Crystal & Symmetry & Functional & Enthalpy of formation [eV atom⁻¹] & lab value \\
\hline
CrSiTa & No. 62 & r2SCAN & -0.5 & - \\
Pd$_2$SrY & No. 146 & LDA & -0.7 & - \\
ClI$_2$RbSn & No. 62 & HSE06 & -1.2 & - \\
actinium sesquioxide & No. 164 & r2SCAN & -3.6 & - \\
matlockite-type calcium hydride chloride & - & r2SCAN+rVV10 & -1.8 & formation enthalpy = -504.2 kJ/mol (at 298 K) \\
BaPtSbSr & No. 216 & r2SCAN+rVV10 & -0.8 & - \\
Ac$_8$As$_8$O$_{25}$ & No. 1 & LDA & -2.7 & - \\
Ac$_2$Pt & No. 62 & r2SCAN & -0.8 & - \\
epsilon-zirconium(II) hydride & No. 139 & r2SCAN & -0.6 & formation enthalpy = -169 kJ/mol (single crystal, 298 K) \\
InNTi$_2$ MAX phase & - & r2SCAN+rVV10 & -1.3 & - \\
alpha-caesium antimony chloride & No. 164 & r2SCAN+rVV10 & -1.7 & - \\
N$_5$Ti$_4$ & No. 87 & r2SCAN & -1.7 & - \\